Simulation summary

With DFT (PBEsol), we obtain for KInI3 in R3 a lowest optical phonon frequency at Γ (imaginary shown as negative) of 25.38 cm-1.

With r²SCAN+rVV10, we obtain for the Ti-Ta-Ni-Cu compound TiTaNiCu2 in #129 (-1.2% biaxial strain in the (110) plane) a density of electronic states g(E) within roughly 0.2 eV on either side of the Fermi level of 0.471 states/eV per atom.

With r2SCAN meta-GGA, we obtain for the Ru-Rh-Co-Al compound RuRhCo2Al4 in #139 (-0.75% biaxial strain in the (001) plane) a V/N of 12 Å3/atom.

Calculations on the barium nickel oxide Ba3NiO4 in #167 with PET-OMat-S (machine-learned potential) yield a V/N of 19 Å3/atom.

Calculations on the gold silver indium antimonide Au3AgIn3Sb2 in #20 with r2SCAN meta-GGA yield a density of electronic states g(E) within roughly 0.4 eV on either side of the Fermi level of 0.332 states/eV per atom.

Calculations on HBr phase III in Cmc21 with rev-vdW-DF2 yield a hole effective mass (harmonic mean over directions) of 1.179 m₀.

With vdW-DF3-opt1, we obtain for the Ir-Ni-Ag compound Ir2NiAg3 in #12 a calculated band gap of 0.0 eV.

With r²SCAN+SOC, we obtain for Ti4InN2S in #187 (-1.2% biaxial strain in the (11-20) plane) a calculated band gap of 0.0 eV.

Calculations on the manganese cobalt germanide Mn2CoGe in #216 (at 4 GPa) with DFT-LDA yield a V/N of 11 Å3/atom.

Calculations on the lanthanum copper selenide LaCuSe2 in #194 with AM05 yield a V/N of 33 Å3/atom. When LaCuSe2 (P21/c) is measured, the volume is 23.06 Å³/atom (diffraction).

Calculations on CmSe2 in #225 with DFT-LDA yield a total magnetic moment per atom of 2.0 μB/atom.

Calculations on PtZr2S3Se3 in #146 with vdW-DF-cx yield a V/N of 23 Å3/atom.

Calculations on the cadmium tin sulfide CdSn2S3 in #139 with r2SCAN meta-GGA yield a density of electronic states g(E) within roughly 0.2 eV on either side of the Fermi level of 0.041 states/eV per atom.

With DFT-LDA, we obtain for the hafnium selenide HfSe2 in #166 a V/N of 24 Å3/atom.

With DFT (PBEsol), we obtain for La2Pd3PtAgGa3 in #8 (-1% biaxial strain in the (001) plane) a first-shell Pt bond distance (max.) of 3.048 Å and a relative change in the (001) interplanar spacing of 1.460 %.

With MACE-MPA-0 (machine-learned potential), we obtain for CuMn2Se4 in C2/m a V/N of 20 Å3/atom.

Calculations on H8Co3P2O12 in #14 with CHGNet 0.3.0 (machine-learned potential) yield a Voigt–Reuss–Hill shear modulus of 14.25 GPa, an E_VRH of 33.40 GPa, a ν (Hill average) of 0.172, a longitudinal acoustic velocity (polycrystalline average) of 3.324 km/s, a polycrystalline shear wave velocity of 2.093 km/s and an elastic Debye temperature θD of 330.2 K.

Calculations on zircon-type LuVO4 in #141 (+1% uniaxial strain along [110]) with r2SCAN meta-GGA yield an electron effective mass of 1.18 m₀.

Calculations on the Ir-Co-Ag compound IrCo5Ag2 in #38 (+1% uniaxial strain along [001], other dimensions held) with DFT (PBEsol) yield a density of electronic states g(E) within roughly 0.2 eV on either side of the Fermi level of 1.184 states/eV per atom, a near-EF spin polarization of -66.07 %, a largest local spin magnetic moment μ_spin of 1.861 Bohr magnetons, an energy difference ΔE with respect to the unstrained lattice of 1.106 meV per atom and an axial stress under uniaxial loading (tensile positive) of 2.658 GPa.

Calculations on Fe3Ir3Co8 in Cmmm (-3% uniaxial strain along [010]) with r2SCAN meta-GGA yield a density of electronic states g(E) within roughly 0.4 eV on either side of the Fermi level of 0.782 states/eV per atom, a near-EF spin polarization of -51.09 % and a largest local spin magnetic moment μ_spin of 3.129 Bohr magnetons.

With DFT (PBEsol), we obtain for the potassium aluminum fluoride K2AlF6 in #164 (at 5 GPa) a calculated band gap of 0.0 eV.

With rMS-RPBEl, we obtain for Hf4MoWPb2 in P4/mmm (+2% biaxial strain in the (100) plane) a density of electronic states g(E) within roughly 0.2 eV on either side of the Fermi level of 0.500 states/eV per atom.

With HSE06 hybrid DFT, we obtain for Cs2RbAsF6 in #225 (-2.4% biaxial strain in the (110) plane) a calculated band gap of 5.7 eV.

Calculations on the Ti-Mn-Fe-Pt compound TiMnFePt in #216 with rVV10 yield a V/N of 14 Å3/atom.